Computed values

Compound; Space group; System; Functional; Average volume per atom [A^3/atom]; measured
Hf3Se4Te2; C2/m; -; HSE06+D3(BJ); 25.5; -
Mg2ZnCd3Se3Te3; Cm; -; HISS; 29.8; -
In2Rh; Cmc21, #36; uniaxial strain ε = +1.5% along [001]; DFT-HSE06; 22.0; -
Sc2PN; P4/mmm, #123; -; PET-OMat-S (machine-learned potential); 15.4; -
HfTi3Rh4As4; P-43m; -; DFT-r2SCAN; 17.2; -
orthorhombic B19 NiTi; -; -; TM; 13.2; NiTi (P21/m): volume = 13.70 Å³/atom (diffraction)
LaAgOS; P4/nmm; -; DFT-PBEsol; 17.9; volume = 18.53 Å³/atom (diffraction)
Ba4SeSH4; Cmmm, #65; -; DFT-HSE06; 23.5; -
RhAsS; P213, #198; -; DFT (LDA); 15.7; -
Zr6PtIn; Pm-3; -; DFT-r2SCAN; 21.2; -
MgZn5Te6; P3m1; -0.8% biaxial strain in the (10-10) plane; DFT-r2SCAN; 29.1; -
HfY2P3; I4/mmm, #139; -; vdW-DF2; 22.2; -
K2Cs2SSe; R3m, #160; -; DFT-PBEsol; 40.6; -
SnGeSeTe; Pmn21, #31; -; rVV10; 29.3; -
YAu2Cd; Fm-3m; -; DFT-r2SCAN; 20.8; -
Bi2HfCa; C2/m, #12; -; PET-OMAD-S (machine-learned potential); 28.8; -
Nb2TaTi; Pmmm, #47; -; MS-PBEl; 17.6; -
Al3CoSc3Ge2; P-62m, #189; biaxially strained by +0.5% in the (10-10) plane; SCAN+rVV10; 16.7; -
RhPtB2; F222, #22; -; PET-OMat-S (machine-learned potential); 13.5; -
Ti2GaN; P63/mmc; -; r²SCAN+D3(BJ)-ATM; 12.8; -
Pb2SSe; R-3m, #166; -; PET-OMAD-S (machine-learned potential); 27.1; -
Pt3GeSi2; C222, #21; -; DFT-PBEsol; 15.9; -
SnHfGe2O8; Pmmm, #47; -; PET-MAD-S 1.6 (machine-learned potential); 10.8; -
Ba4AsSbBr2; P2/m, #10; -; DFT-HSE06; 41.0; -